{"formula": "GaB2Al3N6", "sg": "P31m, #157", "xc": "PBE0@PBE", "theoretical band gap [eV]": 6.0}
{"formula": "(11-20)-oriented LiCuCl2 surface", "sg": "P3m1, #156", "case": "slab thickness = 5.8 Å", "xc": "PET-OMAD-S (machine-learned potential)", "surface energy [J/m²]": 0.1}
{"formula": "(100)-oriented Ru5Si3 surface", "sg": "Pbam, #55", "case": "slab thickness = 7.8 Å", "xc": "LDA", "nearest-neighbor distance averaged over all atoms [Å]": 2.393, "film thickness measured between the outermost atomic centers [Å]": 6.739, "smallest interatomic separation [Å]": 2.325}
{"formula": "Be2BrCl3", "sg": "Cm", "xc": "r2SCAN+D3(BJ)", "CBM effective mass [m_e]": 0.60}
{"formula": "(11-20)-oriented Au6Cu surface", "sg": "R-3m, #166", "case": "slab thickness = 5.8 Å", "xc": "GGA-PBEsol", "remark": "doubtful", "DOS near E_F (about ±0.2 eV) [states/eV per atom]": 0.297}
{"formula": "(11-20)-oriented HfLiGa surface", "sg": "P-6m2, #187", "case": "slab thickness = 11.0 Å", "xc": "GGA-PBE", "work function [eV]": 3.9}
{"formula": "TiPt2PdSi4", "sg": "Pm", "case": "Sb substituting for Si (site 1 of 4), 25% Sb", "xc": "GGA-PBE", "DOS near E_F (about ±0.4 eV) [states/eV per atom]": 0.564}
{"formula": "GaAl2As3", "sg": "I-4m2", "case": "(100) surface, 8.0 Å film", "xc": "HSE06@PBE", "EA [eV]": 3.9}
{"formula": "(10-10)-oriented hexagonal diamond Si surface", "case": "H-passivated thin film, t = 16.7 Å", "xc": "LDA", "EA [eV]": 3.8}
{"formula": "YScAl4N6", "sg": "Cm, #8", "case": "neutral Li interstitial defect (Li_i), vs. pure elements, 36 atoms/cell", "xc": "RPBE", "remark": "doubtful: it includes the strain energy of another functional's geometry", "defect formation energy [eV]": 2.5}
{"formula": "FeSb2", "sg": "Pnnm", "measured": "a = 5.833, b = 6.736, c = 3.197 Å (diffraction, on the paper's own axes), density 8.154 g/cm³ (loellingite, 298 K)", "xc": "GGA-PBE", "cell length a [Å]": 5.757, "lattice parameter b [Å]": 6.512, "cell length c [Å]": 3.316, "mass per unit volume [g/cm^3]": 7.996, "nearest-neighbor distance averaged over all atoms [Å]": 2.578, "smallest interatomic separation [Å]": 2.578}
{"formula": "Pb5S4Se", "sg": "R-3m, #166", "xc": "LDA", "remark": "doubtful: it includes the strain energy of another functional's geometry", "ΔH_f [eV per atom]": -0.7}
{"formula": "(11-20)-oriented AlBN2 surface", "sg": "P3m1, #156", "case": "slab thickness = 8.6 Å", "xc": "rVV10", "IP [eV]": 5.3}
{"formula": "NiIr2Si6", "sg": "Immm, #71", "xc": "MACE-MPA-0 (machine-learned potential)", "bulk modulus K [GPa]": 174}
{"formula": "HfZr3O8", "sg": "P1", "xc": "MACE-MPA-0+D3(BJ) (machine-learned potential)", "v_t (polycrystal) [km s⁻¹]": 3.769, "elastic Debye temperature θ_D [K]": 555.1}
{"formula": "WMoSTe3", "sg": "Pmc2_1, #26", "case": "atomically thin sheet, N = 2 layers", "xc": "rev-vdW-DF2", "remark": "doubtful", "EA [eV]": 3.8}